Calculated properties

[PBEsol] Sn2Pb2SeTe3 in Cmmm: V/N = 31 Å³ per atom
[GFN1-xTB (tight binding)] Ge5Si4C in Imm2, under 5 GPa pressure: V/N = 20 Å³ per atom
[r2SCAN] W7Ta in P4/mmm: V/N = 16 Å³ per atom
[HSE06] CoV2Ti in Immm: V/N = 13 Å³ per atom
[vdW-DF-C09] In2LaNaI6 in R3 (remark: doubtful: it relaxed to a cell whose proportions differ from the given one's by over 8%): V/N = 41 Å³ per atom
[LDA] Sr3BiO6 in R-3, -0.5% uniaxial strain along [0001]: V/N = 16 Å³ per atom
[PBEsol] Li2Ba7Pb2P12O40 in P-1: V/N = 14 Å³ per atom; vs experiment: volume = 14.33 Å³/atom (296 K, diffraction)
[HSE06] Zn3Cd4S6Se in R3m: V/N = 24 Å³ per atom
[SevenNet-0 (machine-learned potential)] Cr3Ir in Pm-3m: V/N = 13 Å³ per atom; vs experiment: Cr3Ir (Pm-3n): volume = 12.71 Å³/atom (diffraction)
[MACE-MPA-0 (machine-learned potential)] CoCr2Se4 in C2/m, -1.5% biaxial strain in the (001) plane: V/N = 18 Å³ per atom
[MACE-MPA-0 (machine-learned potential)] Ni3Co4Ag in P3m1: V/N = 12 Å³ per atom
[PET-OMat-S (machine-learned potential)] Al2NiAg2Ru3 in P4/mmm: V/N = 14 Å³ per atom
[r2SCAN] Al3Mo in P63/mmc: V/N = 15 Å³ per atom; vs experiment: Al3Mo (Cm): volume = 15.11 Å³/atom (diffraction)
[r2SCAN] Cu2BaO2 in I41/amd, (110) in-plane biaxial strain of +3%: V/N = 17 Å³ per atom; vs experiment: unstrained Cu2BaO2 (I41/amd): volume = 16.48 Å³/atom (diffraction)
[PET-MAD-S 1.6+D3(BJ) (machine-learned potential)] AlGa3P2SbAs in P1, under 1 GPa pressure: V/N = 22 Å³ per atom
[optPBE-vdW] Ru2LaSi in Cmcm, under 4 GPa pressure: V/N = 19 Å³ per atom
[r2SCAN] Sn4CoCu in I422: V/N = 19 Å³ per atom
[r2SCAN] ordered Ge0.75Sn0.25C in Pm: V/N = 14 Å³ per atom
[r2SCAN] MgCd3Ga5 in Fmm2: V/N = 19 Å³ per atom
[PBEsol] Nb5B6 in Cmmm, +0.5% uniaxial strain along [010]: V/N = 11 Å³ per atom
[SevenNet-l3i5 (machine-learned potential)] PbInScCl6 in P312: V/N = 33 Å³ per atom
[r²SCAN+D3(BJ)] 3R-molybdenum diselenide, +1% strain applied along the [0001] axis: V/N = 21 Å³ per atom
[PBEsol] La2UO6 in P-3m1: V/N = 14 Å³ per atom
[PET-OMat-S (machine-learned potential)] Sn2Ag3Ni3 in P4mm, (001) in-plane biaxial strain of -3.6% (remark: doubtful: it relaxed to a cell whose proportions differ from the given one's by over 8%): V/N = 16 Å³ per atom